First-principles data

With LDA, we obtain for Pd3Ru2PtSi3 in Amm2 ((001) plane strained biaxially by +2%, remaining dimensions unchanged) a density of states within about 0.2 eV of the Fermi level of 0.566 states/eV per atom.
Calculations on wolframite-type ScTaO4 in P2/c (+1.6% biaxial strain parallel to (100)) with PET-OMat-S (machine-learned potential) yield a volume of 12.1 Å³ per atom.
With PBEsol, we obtain for Hf5CN4 in R-3m (+3% biaxial strain parallel to (0001)) a strain normal to the (0001) plane of -2.158 %.
With PBE, we obtain for GaAl2N3 in Cm (+3.6% biaxial strain in the (001) plane) a mean electron effective mass of 0.24 electron masses.
Calculations on AgCo in R-3m with PBEsol yield a formation energy of 0.46 eV per atom.
With PBE, we obtain for Ba2Ag2CSe in P-6m2 (at 0.5 GPa) (remark: doubtful) a density of states within about 0.2 eV of the Fermi level of 0.103 states/eV per atom.
With MACE-MPA-0 (machine-learned potential), we obtain for Ag2YTe2F in Cmmm a volume of 27.6 Å³ per atom.
Calculations on CoCuIn2 in P-6m2 (P = 6 GPa) with PBEsol yield a net magnetic moment of 0.16 μB per atom.
Calculations on HfZrO4 in P-421m with PBEsol (remark: without LO-TO splitting) yield a highest zone-center phonon frequency of 784 cm⁻¹.
Calculations on a freestanding sheet of HfZrSe4 (uniaxial strain εxx = +1.5%, x ∥ shortest lattice vector) with HSE06 yield an electron affinity of 4.90 eV.
With PBE+U, we obtain for GdPdAl3 in Cmmm a net magnetic moment of 0.00 μB per atom.
Calculations on Pb2SnS2Te in Imm2 with AM05 yield a volume of 28.4 Å³ per atom.
With PBE+D3(BJ), we obtain for Sn4Se5S3 in Cm (+1.5% uniaxial strain along [001]) (remark: doubtful) a mean electronic relative permittivity of 10.40 and a long-wavelength refractive index (mean over directions) of 3.226.
With PBEsol, we obtain for Mg2ZnO3 in P-3m1 (remark: without LO-TO splitting) a highest zone-center phonon frequency of 615 cm⁻¹.
In the lab, Se (P3221) shows a hole mass of 1.4 m_e (trigonal, density-of-states). Calculations on trigonal Se in P3221 with r2SCAN+D3(BJ) yield a hole mass (harmonic mean over directions) of 0.365 m_e.
Calculations on Al4Te2SeS in Pm (+0.5% biaxial strain parallel to (100)) with PBE yield a mean electron effective mass of 0.56 electron masses.
With SevenNet-l3i5 (machine-learned potential), we obtain for InNi3 in I4/mmm a bulk modulus of 152 GPa.
Experiment gives unstrained SrF2 (Fm-3m) a volume of 15.54 Å³/atom (diffraction). With PBEsol, we obtain for cubic SrF2 in Fm-3m (-0.5% biaxial strain in the (110) plane) a volume of 15.8 Å³ per atom.
Calculations on WMoSe4 in Pmmn with MACE-MPA-0+D3(BJ) (machine-learned potential) (remark: without LO-TO splitting) yield a highest zone-center phonon frequency of 321 cm⁻¹.
Measurements on HfO2 (P21/c) find a volume of 11.53 Å³/atom (diffraction). With PET-OMAD-S (machine-learned potential), we obtain for HfO2 in P42/nmc a volume of 10.9 Å³ per atom.
With PET-OMat-S (machine-learned potential), we obtain for Mg2Zn3S4Se in R3m a formation energy of -1.00 eV per atom.
Measurements on unstrained MgO (Fm-3m) find a volume of 9.34 Å³/atom (296 K, diffraction). Calculations on wurtzite MgO in P63mc (+2% biaxial strain parallel to (10-10)) with PBE yield a volume of 12.4 Å³ per atom.
With r²SCAN, we obtain for BiSbO2Te2 in Cmmm (P = 1.5 GPa) a density of states within about 0.2 eV of the Fermi level of 0.317 states/eV per atom.
With LDA, we obtain for CdZn in P-6m2 a volume of 16.7 Å³ per atom.
Calculations on GeSi2O6 in C2 with PET-OMAD-S (machine-learned potential) yield a volume of 13.1 Å³ per atom.
As measured, unstrained CaTiO3 (Pnma) has a static permittivity of 160 (ceramic, at 1 kHz). Calculations on CaTiO3 in P4mm (same cell size and shape as PbTiO3) with PBE yield a static dielectric constant of 20.1.
With PBE, we obtain for a freestanding sheet of P2Se3 (uniaxial strain of -1% in the sheet plane, transverse to the shortest primitive vector) (remark: doubtful: it relaxed to a cell whose proportions differ from the given one's by over 8%) a mean electron effective mass of 1.22 electron masses.
Calculations on In2PSb in P3m1 (-1.2% biaxial strain parallel to (10-10)) with SevenNet-0 (machine-learned potential) yield an energy relative to the unstrained cell of 1.524 meV/atom and a mean in-plane stress, positive in tension of -0.657 GPa.
With HSE06@PBE, we obtain for WMoTe4 in P-6m2 (P = 2 GPa) a theoretical band gap of 0.96 eV.
In experiments on ZnIn2Te4 (I-4) at ambient pressure, the highest zone-centre phonon is 171 cm⁻¹ (far-infrared reflectivity). With PET-OMat-S (machine-learned potential), we obtain for ZnIn2Te4 in I-4 (P = 6 GPa) (remark: without LO-TO splitting) a highest zone-center phonon frequency of 206 cm⁻¹.
With PET-OMat-S (machine-learned potential), we obtain for HfSnC2 in P3m1 a formation energy of 0.18 eV per atom.
Calculations on SnMoS2Se2 in P3m1 (+1.5% biaxial strain parallel to (0001)) with r2SCAN+rVV10 yield a density of states within about 0.4 eV of the Fermi level of 0.171 states/eV per atom, an energy relative to the unstrained cell of 5.353 meV/atom and a mean in-plane stress, positive in tension of 2.703 GPa.